Calculated properties

* CaCu2SnGeTe4 (space group Cm): r²SCAN+rVV10 total magnetic moment per atom 0.00 Bohr magnetons per atom
* yttrium titanium oxide YTiO3 (space group Pca21): r²SCAN+U total magnetic moment per atom 0.00 Bohr magnetons per atom; vs experiment: YTiO3 (orthorhombic GdFeO3-type perovskite, Pnma): saturation moment per atom 0.168 μB (single crystal, 5 K, SQUID magnetometry)
* V2CAs MAX phase: DFT-r2SCAN total magnetic moment per atom 0.00 Bohr magnetons per atom
* magnesium nickel manganese oxide Mg3Ni3MnO8 (space group R-3m): r²SCAN+U total magnetic moment per atom 0.20 Bohr magnetons per atom
* CsRbHfWO3(BO3)2 (space group Pna21): DFT-r2SCAN total magnetic moment per atom 0.00 Bohr magnetons per atom
* Nb2Cu (space group P4/nmm): DFT-r2SCAN total magnetic moment per atom 0.00 Bohr magnetons per atom
* CuNi6O12 (space group I-4m2): DFT-r2SCAN total magnetic moment per atom 0.05 Bohr magnetons per atom
* Pt5Ge2 (space group C2/c): DFT-r2SCAN total magnetic moment per atom 0.00 Bohr magnetons per atom